Computed values

Calculations on ordered In0.5Ga0.5P0.5As0.5 in Cm (biaxially strained by +1.5% in the (001) plane) with DFT-PBE yield a volume of 25.5 Å³ per atom. Experimentally, PbSnO3 (Fd-3m) has a volume of 15.39 Å³/atom (diffraction). Calculations on cubic perovskite PbSnO3 with DFT-PBEsol yield a volume of 13.6 Å³ per atom. Calculations on ThB12 in Fm-3m with DFT-PBEsol yield a volume of 8.3 Å³ per atom. With DFT-r2SCAN, we obtain for Ta2NbC3 in P-6 a volume of 12.2 Å³ per atom.